## monoclinic Mn2AlSb (P21)
PBE results
calculated E_gap: 0.0 eV

## Li8SiO6 (P63cm)
PBEsol results
mean atomic volume: 9 Å³/atom
lab value: volume = 9.03 Å³/atom (diffraction)

## hexagonal CuCo3 (P-6m2)
PBE results
mean atomic volume: 11 Å³/atom

## YNi2Ge2 (I4/mmm)
PBE results
remark: without LO-TO splitting
ω_max(Γ): 253 cm-1

## monoclinic NbMoPt2 (Pm), +2% biaxial strain in (001), no Poisson relaxation
r2SCAN results
density of states within about 0.2 eV of the Fermi energy: 0.861 states/eV per atom
avg. in-plane stress (+ = tension): 10.59 GPa

## trigonal Ga2NP (P3m1)
optB88-vdW results
mean atomic volume: 16 Å³/atom

## triclinic Al4PAsSb2 (P1)
PET-OMat-S (machine-learned potential) results
modulus of rigidity (Hill average): 34.19 GPa
Young's modulus E in the Hill approximation: 86.08 GPa

## rhombohedral In2Ga2AlN5 (R3m)
SevenNet-0 (machine-learned potential) results
ΔHf: -0.1 eV atom⁻¹